Calculations on HfPt2S2Se4 (space group Cm) with HSE06+D3 yield a density ρ of 7.964 g/cm3, a mean NN distance of 2.467 Å, an a of 18.32 Å, a cell parameter along the b axis of 3.655 Å, a lattice parameter c of 5.908 Å and a conventional unit-cell parameter β of 90.89 °. Calculations on KRhCl6 (space group R-3) with r2SCAN yield a density ρ of 3.080 g/cm3, a mean NN distance of 2.438 Å, an a of 8.903 Å, a lattice parameter c of 8.358 Å and a mean radius of the first coordination shell around the chlorine site of 2.304 Å. With r2SCAN, we obtain for TaNi2B4 (space group Immm) a density ρ of 9.451 g/cm3, a mean NN distance of 1.937 Å, an a of 3.028 Å, a cell parameter along the b axis of 3.182 Å, a lattice parameter c of 12.46 Å and a ⟨d⟩ from the Ni site to its 7 NNs of 2.194 Å. With PBEsol, we obtain for Cs2UBr6 (space group Fm-3m) a density ρ of 4.901 g/cm3, a mean NN distance of 3.003 Å, an a of 11.01 Å and a ⟨d⟩ from the Cs site to its 12 NNs of 3.891 Å. Measurements on Cs2UBr6 (Fm-3m) find a = 11.07 Å (X-ray powder diffraction). With PBEsol, we obtain for ScGaH4F2 (space group I4/mmm) a density ρ of 2.450 g/cm3, a mean NN distance of 1.774 Å, an a of 5.148 Å, a lattice parameter c of 8.015 Å and a ⟨d⟩ from the Sc site to its 6 NNs of 1.962 Å. With r2SCAN, we obtain for ZnPb2Sn3Te5Se (space group Cm) a density ρ of 6.476 g/cm3, a mean NN distance of 2.890 Å, an a of 20.31 Å, a cell parameter along the b axis of 4.433 Å, a lattice parameter c of 9.250 Å and a conventional unit-cell parameter β of 107.0 °. With r2SCAN, we obtain for Ag2CrSe2F (space group Pmmn) (spins alternating (010) planes) a density ρ of 6.707 g/cm3 and a mean NN distance of 2.502 Å. With PBEsol, we obtain for Co3Ni (space group P63/mmc) (at 8 GPa) a density ρ of 9.756 g/cm3, a mean NN distance of 2.410 Å and a shortest Ni nearest-neighbor distance of 2.417 Å. With r2SCAN, we obtain for Lu5Ru4In (space group P4/mmm) a density ρ of 11.84 g/cm3, a mean NN distance of 2.883 Å, an a of 3.347 Å, a lattice parameter c of 17.45 Å and a mean radius of the first coordination shell around the lutetium site of 3.032 Å. Calculations on TeO2 (space group P42/mbc) with HSE06+D3 yield a density ρ of 5.460 g/cm3, a mean NN distance of 1.861 Å, an a of 8.532 Å, a lattice parameter c of 5.334 Å and a ⟨d⟩ from the Te site to its 3 NNs of 1.893 Å. In experiments on TeO2 (paratellurite, P41212), the density is 5.9 g/cm³ (single crystal, 293 K). With r2SCAN, we obtain for SrB6 (space group Pm-3m) a density ρ of 3.445 g/cm3, a mean NN distance of 1.901 Å, an a of 4.189 Å and a ⟨d⟩ from the Sr site to its 24 NNs of 3.082 Å. As measured, it has a density of 3.44 g/cm³ (cubic, theoretical density) and a = 4.195 Å (CaB6 type). With r2SCAN, we obtain for LaCrN2 (space group P3121) a density ρ of 6.290 g/cm3, a mean NN distance of 2.029 Å, an a of 5.567 Å, a lattice parameter c of 6.460 Å and a ⟨d⟩ from the Cr site to its 4 NNs of 1.851 Å. With PBEsol, we obtain for Na2Se (space group P63/mmc) a density ρ of 3.075 g/cm3, a mean NN distance of 2.946 Å, an a of 4.839 Å, a lattice parameter c of 6.655 Å and a mean radius of the first coordination shell around the sodium site of 3.099 Å. Experiment gives Na2Se (CaF2 type, Fm-3m) a density of 2.58 g/cm³. Calculations on Sn2Te (space group Cmcm) with PBEsol yield a density ρ of 7.408 g/cm3, a mean NN distance of 3.158 Å, an a of 3.841 Å, a cell parameter along the b axis of 16.06 Å, a lattice parameter c of 5.307 Å and a ⟨d⟩ from the Sn site to its 10 NNs of 3.347 Å. With HSE06, we obtain for Ag4InGaAl2S8 (space group Amm2) a density ρ of 4.337 g/cm3, a mean NN distance of 2.356 Å, an a of 7.613 Å, a cell parameter along the b axis of 7.607 Å, a lattice parameter c of 12.25 Å and a ⟨d⟩ from the Ag site to its 4 NNs of 2.567 Å. Calculations on PdCdCu3 (space group C2/c) with r2SCAN yield a density ρ of 9.880 g/cm3, a mean NN distance of 2.613 Å, an a of 4.514 Å, a cell parameter along the b axis of 13.97 Å, a lattice parameter c of 4.523 Å and a conventional unit-cell parameter β of 105.2 °. Calculations on TiWPt2Si4 (space group P2/m) with r2SCAN yield a density ρ of 10.30 g/cm3, a mean NN distance of 2.501 Å, an a of 4.936 Å, a cell parameter along the b axis of 3.395 Å, a lattice parameter c of 7.061 Å and a conventional unit-cell parameter β of 90.37 °. Calculations on CuCr2SnO6 (space group R3) with r2SCAN yield a density ρ of 6.078 g/cm3, a mean NN distance of 1.982 Å, an a of 5.129 Å, a lattice parameter c of 13.75 Å and a ⟨d⟩ from the Cu site to its 6 NNs of 2.123 Å. With r2SCAN, we obtain for nantokite (CuCl) a density ρ of 4.275 g/cm3, a mean NN distance of 2.320 Å, an a of 5.358 Å and a ⟨d⟩ from the Cl site to its 4 NNs of 2.320 Å. When it is measured, the density is 4.14 g/cm³ (nantokite, measured specific gravity) and a = 5.41 Å (cF8). Calculations on La3Si4Sn2 (space group C2/m) with r2SCAN yield a density ρ of 5.667 g/cm3, a mean NN distance of 2.698 Å, an a of 12.16 Å, a cell parameter along the b axis of 4.188 Å, a lattice parameter c of 9.091 Å and a conventional unit-cell parameter β of 104.0 °. Calculations on ordered Sn0.75Ge0.25Se (space group R3m) with PBEsol yield a density ρ of 5.986 g/cm3, a mean NN distance of 2.775 Å, an a of 8.336 Å, a lattice parameter c of 10.30 Å and a ⟨d⟩ from the Se site to its 6 NNs of 2.961 Å. Calculations on CSe2 (space group P63/mmc) with r2SCAN+rVV10 yield a density ρ of 5.692 g/cm3, a mean NN distance of 2.304 Å, an a of 3.007 Å, a lattice parameter c of 12.66 Å and a shortest C nearest-neighbor distance of 2.304 Å. With r2SCAN, we obtain for KZr3O6 (space group Cm) a density ρ of 5.022 g/cm3, a mean NN distance of 2.142 Å, an a of 14.23 Å, a cell parameter along the b axis of 3.249 Å, a lattice parameter c of 5.846 Å and a conventional unit-cell parameter β of 91.02 °. Calculations on MgZn2O3 (space group I-4m2) with PBEsol yield a density ρ of 4.744 g/cm3, a mean NN distance of 1.972 Å, an a of 3.242 Å, a lattice parameter c of 13.53 Å and a ⟨d⟩ from the O site to its 4 NNs of 1.974 Å.